Calculated properties

At the PET-OMat-S (machine-learned potential) level, a two-dimensional structure of Zn<sub>2</sub>NBr (biaxial in-plane strain ε = -1%) shows a ΔE vs. the undeformed cell of 2.070 meV per atom and a mean in-plane 2D stress (positive = tensile) of -1.258 N/m. According to PBEsol, Ba2ZnOsO6 (space group Fm-3m) has a total magnetic moment per atom of 0.20 Bohr magnetons per atom. According to PBE, anatase (titania) (+1.6% equibiaxial strain in (100), other strain components zero) has a calculated direct gap E<sub>g</sub>,dir of 2.335 eV. In the lab, unstrained TiO2 (anatase, I41/amd) shows a smallest direct gap of 3.98 eV (experiment quoted from earlier work). According to HSE06, cubic PTO has a calculated band gap of 2.75 eV. According to LDA, trigonal ordered SnSSe<sub>0.5</sub>Te<sub>0.5</sub> (space group P3m1, no. 156) has a density of electronic states g(E) within roughly 0.4 eV on either side of the Fermi level of 0.532 states/eV per atom. At the PET-OMAD-S (machine-learned potential) level, hexagonal Ta<sub>3</sub>Nb<sub>2</sub>VN<sub>6</sub> (space group P-6, no. 174) (under uniaxial strain of -0.5% in the [0001] direction) shows a ΔE vs. the undeformed cell of 0.490 meV per atom and a σ (uniaxial, tension positive) of -2.809 GPa. According to GFN1-xTB (tight binding), monoclinic Ti<sub>3</sub>SiO<sub>8</sub> (space group P2/m, no. 10) (ε<sub>biax</sub> = -1.2% in the (001) plane) has a V/N of 8.8 Å³/atom. According to PBE, a sheet of In6Se5S (+2% biaxial strain in its plane) (remark: doubtful) has an IP of 5.87 eV. At the PBE level, hexagonal ZrWB<sub>4</sub> (space group P-6m2, no. 187) shows a V/N of 10.1 Å³/atom. According to PET-MAD-S 1.6 (machine-learned potential), monoclinic HfMo<sub>2</sub>N<sub>3</sub> (space group C2/m, no. 12) (C2/m ordering, 33% unlike pairs) has a ΔE<sub>f</sub> of -0.88 eV/atom. According to r2SCAN, chalcopyrite silver aluminium telluride has a V/N of 30.7 Å³/atom. Experiment gives it a volume of 29.31 Å³/atom (diffraction). According to LDA, PbSiGe2 (space group F-43m) has a density of electronic states g(E) within roughly 0.4 eV on either side of the Fermi level of 0.188 states/eV per atom.